crystal & symmetry & system & theory & remark & result & observed \\
\hline
rhombohedral AuBO2 & R-3m, no. 166 & - & PBE & - & mass density 10.31 g/cm^3; average nearest-neighbour interatomic distance 1.955 Å; lattice parameter along the a axis 2.619 Å; lattice parameter c 19.49 Å; average distance from the B site to its 6 nearest neighbors 1.733 Å & - \\
L12 Pt3Fe & - & - & PBE & not the ground state & mass density 17.83 g/cm^3; average nearest-neighbour interatomic distance 2.764 Å; lattice parameter along the a axis 3.909 Å; average distance from the Pt site to its 12 nearest neighbors 2.764 Å & density = 18.41 g/cm³ (isoferroplatinum, calculated from X-ray cell), a = 3.866 Å (isoferroplatinum) \\
zinc-blende SiGe & F-43m & - & r²SCAN & - & mass density 3.927 g/cm^3; average nearest-neighbour interatomic distance 2.400 Å; lattice parameter along the a axis 5.544 Å; shortest Si nearest-neighbor distance 2.400 Å & - \\
rhombohedral ZnCdC2O6 & R-3, no. 148 & - & PBE & - & mass density 4.547 g/cm^3; average nearest-neighbour interatomic distance 1.488 Å; lattice parameter along the a axis 4.858 Å; lattice parameter c 15.96 Å; average distance from the Zn site to its 6 nearest neighbors 2.138 Å & - \\
tetragonal CdHgTe2 & P4/mmm, no. 123 & - & PBEsol & - & mass density 8.700 g/cm^3; average nearest-neighbour interatomic distance 3.000 Å; lattice parameter along the a axis 4.251 Å; lattice parameter c 6.000 Å; average distance from the Hg site to its 6 nearest neighbors 3.004 Å & - \\
hexagonal zirconium mononitride & P6_3/mmc, no. 194 & - & PBE & - & mass density 7.197 g/cm^3; average nearest-neighbour interatomic distance 2.300 Å; lattice parameter along the a axis 3.194 Å; lattice parameter c 5.497 Å; average distance from the Zr site to its 6 nearest neighbors 2.300 Å & ZrN (fcc, Fm-3m): density = 7.32 g/cm³ \\
zinc-blende CdSe & F-43m & +2% biaxial strain in the (001) plane & PBEsol & - & mass density 5.576 g/cm^3; average nearest-neighbour interatomic distance 2.647 Å; shortest center-to-vertex distance in the Se coordination polyhedron 2.647 Å; longest Se bond length in the first coordination shell 2.647 Å; out-of-plane strain ε_⊥ for the (001) orientation -2.952 % & unstrained CdSe (zincblende, F-43m): density = 5.67 g/cm³ \\
orthorhombic CdZn2HgSe2Te2 & Cmm2, no. 35 & - & r²SCAN & - & mass density 6.186 g/cm^3; average nearest-neighbour interatomic distance 2.585 Å; lattice parameter along the a axis 8.587 Å; lattice parameter b 8.689 Å; lattice parameter c 6.166 Å; average distance from the Hg site to its 4 nearest neighbors 2.751 Å & - \\
tetragonal molybdenum & I4/mmm, no. 139 & - & PBE & - & mass density 9.870 g/cm^3; average nearest-neighbour interatomic distance 2.639 Å; lattice parameter along the a axis 2.639 Å; lattice parameter c 4.636 Å; average distance from the Mo site to its 12 nearest neighbors 2.864 Å & Mo (bcc, Im-3m): density = 10.19 g/cm³ \\
monoclinic Li2H2SbCl & Pm, no. 6 & - & PBE & - & mass density 2.514 g/cm^3; average nearest-neighbour interatomic distance 2.033 Å; lattice parameter along the a axis 4.783 Å; lattice parameter b 4.033 Å; lattice parameter c 5.928 Å; conventional unit cell angle β 91.24 degrees & - \\
rhombohedral CaGa2P2 & R-3m, no. 166 & - & PBE & - & mass density 3.733 g/cm^3; average nearest-neighbour interatomic distance 2.547 Å; lattice parameter along the a axis 3.880 Å; lattice parameter c 24.71 Å; average distance from the P site to its 3 nearest neighbors 2.451 Å & CaGa2P2 (hexagonal, P63/mmc): density = 3.853 g/cm³ (single crystal, 200 K, X-ray density) \\
Al6N5As & R32 & - & r2SCAN+rVV10 & - & mass density 2.975 g/cm^3; average nearest-neighbour interatomic distance 1.857 Å; lattice parameter along the a axis 5.668 Å; lattice parameter c 18.47 Å; mean distance between the Al site and its first-shell neighbors 1.833 Å & - \\
rhombohedral TlSbO3 & R-3, no. 148 & - & r²SCAN & - & mass density 8.520 g/cm^3; average nearest-neighbour interatomic distance 2.106 Å; lattice parameter along the a axis 5.998 Å; lattice parameter c 14.04 Å; average distance from the Tl site to its 6 nearest neighbors 2.321 Å & - \\
trigonal Pb2Sc2Se5 & P-3m1, no. 164 & P-3m1 order with 43% unlike pairs & rev-vdW-DF2 & - & mass density 6.232 g/cm^3; average nearest-neighbour interatomic distance 2.771 Å; lattice parameter along the a axis 3.982 Å; lattice parameter c 34.89 Å & - \\
orthorhombic Ta5WN6 & Pmm2, no. 25 & - & r²SCAN & - & mass density 15.15 g/cm^3; average nearest-neighbour interatomic distance 2.214 Å; lattice parameter along the a axis 2.935 Å; lattice parameter b 8.634 Å; lattice parameter c 5.073 Å; average distance from the W site to its 6 nearest neighbors 2.205 Å & - \\
orthorhombic TiPdSi4 & Amm2, no. 38 & - & PBEsol & - & mass density 5.200 g/cm^3; average nearest-neighbour interatomic distance 2.528 Å; lattice parameter along the a axis 3.624 Å; lattice parameter b 3.672 Å; lattice parameter c 12.79 Å; average distance from the Pd site to its 10 nearest neighbors 2.671 Å & - \\
tetragonal cadmium thiogallate & I-4, no. 82 & - & LDA & - & mass density 4.221 g/cm^3; average nearest-neighbour interatomic distance 2.301 Å; lattice parameter along the a axis 5.439 Å; lattice parameter c 10.11 Å; average distance from the Ga site to its 4 nearest neighbors 2.269 Å & density = 4.03 g/cm³ (defect chalcopyrite), a = 5.536, c = 10.16 Å (defect chalcopyrite, powder, 300 K, X-ray diffraction) \\
monoclinic Hf2TaTiSi4 & Pm, no. 6 & - & PBEsol & - & mass density 9.232 g/cm^3; average nearest-neighbour interatomic distance 2.518 Å; lattice parameter along the a axis 5.097 Å; lattice parameter b 3.709 Å; lattice parameter c 6.642 Å; conventional unit cell angle β 90.04 degrees & - \\
ZnGa2S4 & P1 & - & PBEsol & - & mass density 3.842 g/cm^3; lattice parameter along the a axis 6.434 Å; lattice parameter b 6.434 Å; lattice parameter c 7.395 Å & ZnGa2S4 (phase not stated): density = 3.8 g/cm³ (defect chalcopyrite structure uncertain) \\
trigonal AgPrH2 & P-3m1, no. 164 & at 1.5 GPa & PBEsol & - & mass density 5.889 g/cm^3; average nearest-neighbour interatomic distance 2.350 Å; average distance from the Ag site to its 6 nearest neighbors 3.366 Å & - \\
hexagonal MoAg & P-6m2, no. 187 & - & PBEsol & - & mass density 10.68 g/cm^3; average nearest-neighbour interatomic distance 2.739 Å; lattice parameter along the a axis 2.739 Å; lattice parameter c 4.879 Å; average distance from the Ag site to its 12 nearest neighbors 2.823 Å & - \\
HfPtSi & F-43m & +1% uniaxial strain along [001] & PBE & - & mass density 11.68 g/cm^3; average nearest-neighbour interatomic distance 2.647 Å; shortest center-to-vertex distance in the Si coordination polyhedron 2.647 Å; longest Si bond length in the first coordination shell 2.647 Å; mean strain normal to the load axis -0.364 % & - \\
monoclinic TaPtS4 & P2/m, no. 10 & - & PBE+D3(BJ) & - & mass density 7.317 g/cm^3; average nearest-neighbour interatomic distance 2.428 Å; lattice parameter along the a axis 5.477 Å; lattice parameter b 3.497 Å; lattice parameter c 5.975 Å; conventional unit cell angle β 90.47 degrees & - \\
cubic BST50 & Fm-3m, no. 225 & - & PBEsol & doubtful: the cells may differ in a second way, such as a distortion that only some of them made, so their differences needn't come from the stated change & mass density 5.645 g/cm^3; average nearest-neighbour interatomic distance 2.135 Å & - \\